First-principles data

compound; symmetry; system; theory; remark; result; experiment
MgZn2S3; P3m1; neutral S vacancy defect (next to 4 Zn), 24-atom supercell, referenced to the pure elements; SevenNet-l3i5 (machine-learned potential); -; defect formation energy 3.9 eV; -
GaNbO4; Cmmm; (0 1 0)-oriented surface, film 6.7 angstroms in thickness; DFT (PBEsol); -; "mean distance to the nearest neighbour 1.924 Å; distance between the film's outermost nuclei 6.077 Å; shortest distance between two atoms 1.889 Å"; -
NbCrAlC; P-6m2; (11-20)-oriented surface, film 6.0 angstroms in thickness; PET-OMat-S (machine-learned potential); -; surface energy 2.4 J/m²; -
PtNiSi2; Pmn2_1; (1 0 0)-oriented surface, film 7.0 angstroms in thickness; DFT (LDA); -; surface energy 2.0 J/m²; -
ordered Si0.5Ge0.5; Cm; neutral Cu interstitial, 30-atom host supercell, Si-rich regime; DFT (PBEsol); -; defect formation energy 1.5 eV; -
chalcopyrite MgSiP2; I-42d; (1 1 0)-oriented surface, film 8.1 angstroms in thickness; HSE06@PBE; -; calculated smallest direct gap 1.841 eV; bulk MgSiP2 (chalcopyrite, I-42d): band gap 2.34 eV (UV-vis-NIR transmittance)
ordered W0.5Mo0.5Si2; Cmmm; neutral W antisite on the Mo site, simulation box of 36 atoms; DFT (r2SCAN); -; density of states within about 0.4 eV of the Fermi level 0.096 states/eV per atom; -
Sn2SiGeO8; Immm; -; DFT (PBEsol); -; energy of formation -1.9 eV per atom; -
C54 TiGe2; -; (0 1 0)-oriented surface, film 13.0 angstroms in thickness; DFT (PBE); -; work function 4.5 eV; -
CdZn2O3; Cm; -; hybrid DFT (HSE06); -; calculated band gap 1.7 eV; -
Mg2CdZnO4; Pm; Ga dopant on a Zn site, substitution level 1/4; DFT (PBE); -; "lattice constant a 5.400 Å; lattice constant b 3.355 Å; lattice constant c 5.924 Å; mean distance from the doped site to its 4 nearest neighbours 1.900 Å; change in volume per atom 0.406 %"; -
CuAu-I-type PtMn; -; neutral Mn vacancy defect, 32-atom host supercell, Pt-rich regime; DFT (PBE); -; defect formation energy 1.0 eV; -
Pd; Fm-3m; Ag substituting for Pd, 1 in 27; DFT (PBE); -; "lattice constant a 3.946 Å; mean distance from the doped site to its 12 nearest neighbours 2.797 Å; change in volume per atom 0.530 %"; -
Pb4TeSSe2; I4/mmm; (1 0 0)-oriented surface, film 6.2 angstroms in thickness; DFT (PBEsol); -; electron affinity 3.3 eV; -
PtCoAl; I4mm; (100) surface, 6.9 Å film; MACE-MPA-0 (machine-learned potential); -; surface energy 1.7 J/m²; -
TiCoCuAl; Pmm2; -; DFT (LDA); doubtful: it includes the strain energy of another functional's geometry; energy of formation -0.2 eV per atom; -
fcc La; Fm-3m; -; MACE-MPA-0 (machine-learned potential); -; "longitudinal speed of sound in a polycrystal 2.688 km/s; transverse speed of sound in a polycrystal 1.628 km/s; elastic Debye temperature 161.0 K"; "Debye temperature 140 K (compiled low-temperature limit); La (hexagonal, P63/mmc): longitudinal speed of sound 2770 m/s (293 K); La (α, P63/mmc): transverse speed of sound 1540 m/s"
Al5GaSe3S3; -; sheet; PBE+D3; -; energy of formation -0.7 eV per atom; -
NbMoN2; Pmm2; -; DFT (r2SCAN); -; "lattice constant a 2.856 Å; lattice constant b 2.907 Å; lattice constant c 5.036 Å"; -
Sn3CGe2; P3m1; neutral Sn vacancy (next to 1 C), 24-atom cell, from the pure elements; SCAN; doubtful: it includes the strain energy of another functional's geometry; defect formation energy 1.8 eV; -
WMoSe2Te2; P3m1; neutral W vacancy defect, 24-atom supercell, referenced to the pure elements; rev-vdW-DF2; doubtful: it includes the strain energy of another functional's geometry; defect formation energy 2.7 eV; -
Si2CGe; R3m; -; DFT (PBE); -; "lattice constant a 3.433 Å; lattice constant c 17.99 Å; density 3.822 g/cm³; mean distance to the nearest neighbour 2.043 Å; shortest distance between two atoms 1.914 Å"; -
trigonal Se; P3_221; -; PBE+D3(BJ); -; "lattice constant a 4.063 Å; lattice constant c 5.134 Å"; a = 4.35, c = 4.96 Å (hexagonal (gray, γ), 291 K)
6H-SiC; -; neutral C antisite on the Si site (site 2 of 3), simulation box of 48 atoms; DFT (PBEsol); -; "calculated widest gap near the Fermi level 1.717 eV; calculated gap between filled and empty levels 1.717 eV"; undoped SiC (6H, P63mc): band gap 3.0 eV (300 K, indirect)
BaAl2Te4; I422; (1 0 0)-oriented surface, film 12.7 angstroms in thickness; DFT (PBEsol); -; "mean distance to the nearest neighbour 2.758 Å; distance between the film's outermost nuclei 11.43 Å; shortest distance between two atoms 2.622 Å"; -
CoRuSi4; P4/mmm; -; DFT (PBEsol); -; volume 14 Å³ per atom; -
SrNi2As2; I4/mmm; (1 0 1)-oriented surface, film 11.6 angstroms in thickness; rVV10; -; work function 4.5 eV; -
GeSc2SeTe3; Imm2; (0 1 0)-oriented surface, film 8.7 angstroms in thickness; hybrid DFT (HSE06); -; calculated smallest direct gap 1.194 eV; -
Ag4WO4; I4/mmm; (0 0 1)-oriented surface, film 9.7 angstroms in thickness; DFT (r2SCAN); -; "mean distance to the nearest neighbour 2.111 Å; distance between the film's outermost nuclei 7.735 Å; shortest distance between two atoms 1.881 Å"; -
Cd5S2SeTe2; R3m; -; Stillinger-Weber (force field); -; lowest optical phonon at the zone centre (negative if imaginary) 37.37 cm⁻¹; -
Bi2Te3-type In2Te3; -; sheet, 1L nanosheet; PBE+D4; -; cleavage energy 0.5 J/m²; -
Cd3Zn3Se3TeS2; Cm; -; revPBE; -; energy of formation -0.6 eV per atom; -